DFT results

Q: What does DFT-PBE give for HfZrO4 [I41md]?
A: The calculated bandgap energy is 3.75 eV.

Q: What does DFT-PBEsol give for Sc3In2N5 [C2/m] (+0.5% uniaxial strain along [001])?
A: The lattice parameter a is 10.66 angstrom, the b-axis lattice constant is 3.218 angstrom, the c is 7.872 angstrom, the mass density is 6.117 g/cc, the mean nearest-neighbour distance is 2.237 angstrom and the shortest center-to-vertex distance in the Sc coordination polyhedron is 2.204 angstrom.

Task: estimate the SCAN result for PbCdTe$_{2}$ [P3m1, #156].
Answer: calculated bandgap energy 0.96 eV

Task: estimate the PBE+D3 result for Zn2SnGeN4 [Pc] (-1.5% biaxial strain in the (010) plane).
Answer: harmonic average of the effective mass of holes over crystal directions 0.331 m₀

Q: What does DFT-PBEsol give for a sheet of Hf2Zr2Se4Te3S (-2% uniaxial strain along a shortest lattice vector) (remark: doubtful)?
A: The electron work function is 5.00 eV.

Task: estimate the DFT-PBEsol result for TiTaC$_{2}$ [R$\bar{3}$m, #166] (+3% biaxial strain in the (0001) plane, other dimensions held).
Answer: mean density of states in a window of roughly ±0.2 eV centred on E$_{F}$ 0.312 states/eV per atom, mean carrier speed at the Fermi energy 6.337 10⁵ m/s, strain energy 40.01 meV per atom and mean in-plane stress σ$_{∥}$ (positive = tensile) 19.38 GPa

Task: estimate the hybrid DFT (HSE06) result for tetragonal BTO.
Answer: calculated bandgap energy 3.30 eV
Experimentally, it has a band gap of 3.2 eV (tetragonal, approximate).

Task: estimate the PBE+D3 result for BaSi$_{6}$ [Cmcm, #63].
Answer: average volume per atom 19.6 A^3/atom
Experiment gives it a volume of 19.84 Å³/atom (293 K, diffraction).